Calculated properties

formula & symmetry & system & theory & remark & result & measured \\
\hline
rock-salt yttrium monoantimonide & - & on the lattice of YBi & MACE-MPA-0 (machine-learned potential) & - & modulus of rigidity (Hill average) 31.42 GPa; Young's modulus (Voigt–Reuss–Hill average) 76.80 GPa; elastic constant C$_{11}$ 104.9 GPa; elastic constant C$_{12}$ 16.62 GPa; elastic constant C$_{44}$ 24.96 GPa; isotropic Poisson ratio (VRH) 0.222 & - \\
Ca3SbN & Pm-3m & +1% uniaxial strain along [110] & PBE & without LO-TO splitting & ω$_{max}$(Γ) 322 1/cm & - \\
PtPd$_2$NiGe$_4$ & Pm, monoclinic & -3% biaxial strain in the (001) plane & PBEsol & - & calculated band gap 0.00 eV & - \\
Pb$_2$GeS$_2$Se & P3m1, trigonal & - & LAK & doubtful: it includes the strain energy of another functional's geometry & formation enthalpy -0.51 eV/atom & - \\
Pd4GeSi3 & Pm & +3.6% biaxial strain in the (001) plane, other dimensions held & PET-OMat-S (machine-learned potential) & - & strain energy 34.58 meV/atom; mean biaxial stress (tension positive) 9.168 GPa & - \\
LaPt$_3$Ga$_2$ & P6/mmm, hexagonal & +2% biaxial strain in the (0001) plane & r2SCAN & - & unit cell dimension a 5.748 Å; unit-cell parameter c 3.936 Å; mass density 12.73 g/cm³; mean NN distance 2.698 Å; minimum first-shell distance around Pt 2.574 Å; maximum first-shell bond length around platinum 2.874 Å & - \\
B2 RuAl & Pm-3m & at 3 GPa & SCAN & - & D(E) averaged from about 0.2 eV below to about 0.2 eV above E$_F$ 0.745 states/eV per atom; average Fermi velocity 5.906 10⁵ m/s & - \\
bismuth(III) iodide & - & sheet & HSE06 & - & ionization potential (IP) 7.21 eV & - \\
Mn$_3$S$_2$Se & I$\bar{4}$m2, tetragonal & - & PBE & not the ground state & unit cell dimension a 4.057 Å; unit-cell parameter c 17.19 Å; mass density 3.613 g/cm³; mean NN distance 2.466 Å; minimum first-shell distance around Se 2.556 Å; maximum first-shell bond length around selenium 2.556 Å & - \\
B1 barium monosulfide & - & - & PBE & - & K$_0$ 42 GPa & bulk modulus 39.42 GPa (powder) \\
ordered InP$_{0.5}$As$_{0.5}$ & P3m1, trigonal & - & PBE & - & mean atomic volume 28.0 A^3/atom & - \\
Cd$_4$Mg$_3$ZnTe$_8$ & I$\bar{4}$m2, tetragonal & at 1 GPa & PBEsol & - & harmonic mean of the directional hole effective masses 0.242 m_0 & - \\
gallium monoarsenide & P6$_3$/mmc, hexagonal & at 8 GPa & r2SCAN & - & total density of states (TDOS) at E$_F$ 0.350 states/eV per atom & - \\
ordered Ge$_{0.25}$Si$_{0.75}$ & P$\bar{4}$m2, tetragonal & +2% biaxial strain in the (100) plane, other dimensions held & Tersoff (force field) & - & strain energy 11.05 meV/atom; mean biaxial stress (tension positive) 4.105 GPa & - \\
Re$_3$B & Cmcm, orthorhombic & at 20 GPa & r2SCAN & - & D(E) averaged from about 0.2 eV below to about 0.2 eV above E$_F$ 0.509 states/eV per atom & - \\
ordered WSe$_{0.25}$S$_{1.75}$ & R3m, rhombohedral & +0.5% biaxial strain in the (0001) plane & LDA & - & calculated band gap 0.86 eV & - \\